Simulation summary

As measured, Cu (Fm-3m) has a volume of 11.81 Å³/atom (diffraction). Within DFT-PBEsol, 4H-copper is found to have a volume of 11.3 Å³ per atom.
NaAg4Cl5 in P-1 was studied in DFT-PBE, where its volume equals 22.2 Å³ per atom.
Cu3Ni in Pm-3m was studied in AM05, where its volume equals 10.9 Å³ per atom.
In the lab, BaAg2S2 (P-3m1) shows a volume of 23.97 Å³/atom (diffraction). BaAg2S2 in P-3m1 was studied in DFT-PBE, where its volume equals 24.6 Å³ per atom.